Simulation summary

compound & symmetry & system & theory & cell volume per atom [Å^3/atom] & observed \\
\hline
Hf3N2O3 & Cmcm & - & r²SCAN & 14 & - \\
Zn2SSe & P3m1 & - & rev-vdW-DF2 & 24 & - \\
Zr4NbO10 & Immm & - & r²SCAN & 11 & - \\
HfSi & P6_3/mmc & at 6 GPa & DFT-LDA & 18 & HfSi (Pnma) at ambient pressure: volume 16.97 Å³/atom (diffraction) \\
HfZrNb2O8 & Pm & +0.75% uniaxial strain along [001] & MACE-MPA-0 (machine-learned potential) & 11 & - \\
ordered InSe0.5S0.5 & P-6m2 & - & DFT-LDA & 26 & - \\
ordered Cd0.75Hg0.25Te & Cm & - & GGA-PBEsol & 34 & - \\
ordered In0.5Al0.5Sb & R3m & at 8 GPa & MACE-MPA-0 (machine-learned potential) & 29 & - \\
Sr2HfRuO6 & C2/m & -1% biaxial strain in the (001) plane & GGA-PBE & 13 & - \\
Ni4Hg3Sn3 & P2/m & - & GGA-PBE & 18 & - \\
B2NAs & P-4m2 & - & r²SCAN & 10 & - \\
ErNiGe3 & Cmmm & - & GGA-PBE & 18 & - \\
TiPdZn2 & Fm-3m & +1.6% uniaxial strain along [110] & PET-MAD-S 1.6 (machine-learned potential) & 14 & - \\
2H-SiC & - & - & GGA-PBEsol & 10 & volume 10.34 Å³/atom (diffraction) \\
Ti2O3 & R-3m & at 1.5 GPa & GGA-PBE & 22 & Ti2O3 (R-3c) at ambient pressure: volume 10.53 Å³/atom (diffraction) \\
Au3Pd2Cu2Al2 & P3m1 & +0.75% uniaxial strain along [0001] & SevenNet-0 (machine-learned potential) & 15 & - \\
Mg2CdZnSe4 & Pm & -2% uniaxial strain along [100] & PET-MAD-S 1.6 (machine-learned potential) & 26 & - \\
In2GaAlN4 & P3m1 & P3m1 order with 20% unlike pairs & PET-OMat-S (machine-learned potential) & 14 & - \\
Sn2CGe & R3m & -1% uniaxial strain along [1-100] & MACE-MPA-0 (machine-learned potential) & 22 & - \\
Y3InN4 & R-3m & +2.4% biaxial strain in the (0001) plane & PET-OMat-S+D3(BJ) (machine-learned potential) & 14 & - \\
LaYO3 & P3m1 & - & GGA-PBEsol & 15 & - \\
TaNb3P4 & Cmmm & - & GGA-PBE & 16 & - \\
BN & P6_3/mmc & started as NiAs type & GFN1-xTB (tight binding) & 6 & BN (F-43m): volume 5.91 Å³/atom (diffraction) \\
Ti2PtPdSi4 & Pm & +2% uniaxial strain along [010] & GGA-PBE & 15 & - \\
NaSbO3 & P4/mbm & - & MACE-MPA-0+D3(BJ) (machine-learned potential) & 12 & NaSbO3 (R-3): volume 12.92 Å³/atom (diffraction) \\
ordered Sc0.5In0.5N & P3m1 & - & GGA-PBEsol & 15 & - \\
ordered Cd0.25Zn0.75Se & P-43m & - & PBE+D3 & 24 & - \\
ordered Mg0.75Zn0.25S & P-6m2 & - & MACE-MPA-0 (machine-learned potential) & 21 & - \\
TaVO4 & Pmmm & - & PET-OMat-S (machine-learned potential) & 12 & - \\
CdMgSn2O6 & R3 & +1.2% biaxial strain in the (11-20) plane & GGA-PBE & 13 & - \\
ordered Si0.375Ge0.625 & P-43m & - & RPBE & 23 & - \\
PbNbCSn & P3m1 & at 2 GPa & PET-MAD-S 1.6 (machine-learned potential) & 21 & - \\